DFT results

| Formula | Space group | Case | experiment | Functional | Remark | Result |
|---|---|---|---|---|---|---|
| hexagonal InTi | No. 187 | (11-20) face, 9.3 Å film | - | PBEsol | - | net magnetic moment 0.0 μB/atom |
| monoclinic ordered GaP0.25As0.75 | No. 8 | (010) face, 8.0 Å film | - | MS2 | - | electron affinity 4.0 eV |
| tetragonal Al2FeMn | No. 123 | (110) face, 4.0 Å film | - | PBEsol | - | work function 4.6 eV |
| tetragonal ordered Hf0.5Zr0.5GeO4 | No. 82 | neutral Ge monovacancy (site 2 of 2), 24-atom cell | - | r²SCAN | - | net spin moment of the cell 4 μB; largest spin moment on one atom 0.757 μB |
| tetragonal ordered Ta0.5Nb0.5SF2 | No. 123 | neutral antisite Nb on the Ta sublattice, 32-atom cell | - | PBEsol | - | density of states within about 0.4 eV of the Fermi level 0.456 states/eV per atom |
| rock-salt PbSe | No. 225 | - | volume 28.45 Å³/atom (120 K, diffraction) | PBE | - | volume 30 Å³/atom |
| orthorhombic NiFeB2 | No. 26 | (010) face, 11.7 Å film | - | r²SCAN | doubtful: it includes the strain energy of another functional's geometry | surface energy 2.3 J/m2 |
| tetragonal ordered Mg0.5Hg0.5Se | No. 115 | - | - | GLLB-SC | - | mean electron effective mass 0.13 m_e |
| tetragonal ZnBe3O4 | No. 121 | neutral antisite Zn on the Be sublattice (site 2 of 2), under +0.5% of biaxial strain in the (001) plane, 32-atom cell, from the pure elements | - | PBE | doubtful: it includes the strain energy of another functional's geometry | formation energy 3.2 eV |
| orthorhombic Al4CuTi | No. 65 | - | - | PBE | - | density of states within about 0.4 eV of the Fermi level 0.459 states/eV per atom |
| trigonal Al4In4ScY3N12 | No. 156 | neutral antisite Y on the In sublattice (site 1 of 2), 24-atom cell, from the pure elements | - | PBEsol | - | formation energy -3.9 eV |
| monoclinic SiCO4 | No. 9 | - | - | PBE | - | lattice constant a 4.500 Å; lattice constant b 7.811 Å; lattice constant c 7.488 Å; density 2.627 g/cm³; mean distance to the nearest neighbour 1.425 Å; β of the conventional cell 90.91 ° |
| Ni3S4 | Fd-3m | Ga substituting for Ni (6-fold site), 16.7% Ga | - | PBEsol | - | density of states within about 0.4 eV of the Fermi level 0.624 states/eV per atom |
| trigonal ordered Cd0.5Mg0.5S | No. 156 | neutral O interstitial, 36-atom cell, from the pure elements | - | SevenNet-l3i5 (machine-learned potential) | - | formation energy -0.5 eV |
| rhombohedral MgGePAs | No. 160 | (11-20) face, 4.0 Å film | - | PBE+D3 | doubtful: it includes the strain energy of another functional's geometry | surface energy 0.4 J/m2 |
| monoclinic Ta4HfC5 | No. 12 | (100) face, 18.3 Å film | - | PBEsol | - | work function 4.5 eV |